LDA gives the ordered Ga₀.₇₅Al₀.₂₅As(010) surface (space group Cm) (t_film = 7.9 Å) a theoretical electronic band gap of 1.39 eV. When Ga0.75Al0.25As (alloy, F-43m) is measured, the band gap is 1.81 eV (film, 300 K, direct, reflectivity).
WC predicts that the TiVO₄(100) surface (space group P4̄2₁m) (t_film = 4.6 Å) has a theoretical electronic band gap of 0.00 eV.
GW (G0W0 from PBE) predicts that Cs₂FCl (space group P4/mbm) has a theoretical electronic band gap of 7.48 eV.
LDA gives Ga₄Al₄P₃N₅ (space group I4̄2m) a theoretical electronic band gap of 0.00 eV.
PBEsol predicts that a film, in (112̄0) orientation, of calcium subnitride (thickness of about 9 Å, with substitution of the outermost Ca by Ba) has a theoretical electronic band gap of 0.00 eV.
HSE06@PBE gives the wurtzite aluminium arsenide(101̄0) surface (space group P6₃mc) (t_film = 3.5 Å) a theoretical electronic band gap of 3.11 eV. Experiment gives bulk AlAs (zincblende, F-43m) a band gap of 2.13 eV (300 K).
PBE+D3(BJ) gives the (10-10) surface of wurtzite MgTe (space group P63mc) (11.9 Å film) a theoretical electronic band gap of 2.59 eV. When bulk MgTe (β, wurtzite, P63mc) is measured, the band gap is 3.49 eV (direct).
PBEsol+D3(BJ) predicts that the sodium bismuth tetrafluoride(112̄0) surface (space group R3̄m) (t_film = 6.2 Å) has a theoretical electronic band gap of 3.57 eV.
PBE predicts that the zinc-blende Si₀.₅Ge₀.₅(110) surface (17.7 Å film with H-terminated surfaces) has a theoretical electronic band gap of 0.95 eV. As measured, Si0.5Ge0.5 (alloy, amorphous) has an optical gap of 1.43 eV (film, hydrogenated a-Si,Ge:H, about 50 at.% Ge, magnetron sputtered, Tauc plot).
LDA predicts that Au₂Cu (space group P3̄m1) has a theoretical electronic band gap of 0.00 eV.
vdW-DF2 predicts that the (100) surface of LaIrSi3 (space group I4mm) (8.6 Å film) has a theoretical electronic band gap of 0.00 eV. Experimentally, bulk LaIrSi3 (I4mm) has a band gap of 0 eV (a metal, no gap).
LDA predicts that the Ge₅Si(010) surface (space group Imm2) (12.1 Å film with H-terminated surfaces) has a theoretical electronic band gap of 0.73 eV.
PBEsol gives the (10-10) surface of C14 SrMg2 (space group P63/mmc) (16.7 Å film) a theoretical electronic band gap of 0.00 eV.
LDA gives AlIn₃P₂As₂ (space group Pm) a theoretical electronic band gap of 0.33 eV.
LDA predicts that a film, in (001) orientation, of molybdenum (thickness of about 11 Å, with substitution of the outermost Mo by W) has a theoretical electronic band gap of 0.00 eV.
LDA predicts that a nanosheet of 3R-molybdenum(IV) selenide (space group R3m) (3 ML) has a theoretical electronic band gap of 0.87 eV. Experiment gives MoSe2 (R3m) an optical gap of 1.54 eV (nanostructure, 1 layer, photoluminescence).
r2SCAN+rVV10 predicts that CoAgSi2 (space group Pmc21) has a theoretical electronic band gap of 0.00 eV.
PBEsol gives the NaCl-type strontium monosulfide(001) surface (t_film = 17.7 Å) a theoretical electronic band gap of 2.23 eV. Measurements on bulk SrS (rock salt, Fm-3m) find a band gap of 4.3 eV (indirect).
r2SCAN predicts that ZnHfO₃ (space group R3c) has a theoretical electronic band gap of 4.25 eV.
AM05 predicts that the YRu₂P₂(100) surface (space group I4/mmm) (t_film = 4.0 Å) has a theoretical electronic band gap of 0.00 eV.
PBE gives the InGaAsP(112̄0) surface (space group P3m1) (t_film = 4.1 Å) a theoretical electronic band gap of 1.89 eV.
HSE06 gives a nanosheet of Hf₂Zr₂S₄TeSe₃ a theoretical electronic band gap of 1.00 eV.
revPBE predicts that the elemental manganese(111) surface (space group Fm3̄m) (t_film = 6.1 Å) (remark: doubtful) has a theoretical electronic band gap of 0.00 eV. Experiment gives bulk Mn (β, P4132) a band gap of 0 eV (metallic, no gap).
PBE predicts that a (100) film of TaTiSi2 (about 7 Å thick (on the ordered crystal's own axes), with Zr for the outermost Ti) has a theoretical electronic band gap of 0.00 eV.